How well do first-principles methods describe Eu3AuO6 (P-1)?

### Volume
| source | value | notes |
|---|---|---|
| DFT-r2SCAN | 14.26 Å³/atom | calculated |
| lab | 14.30 Å³/atom | diffraction |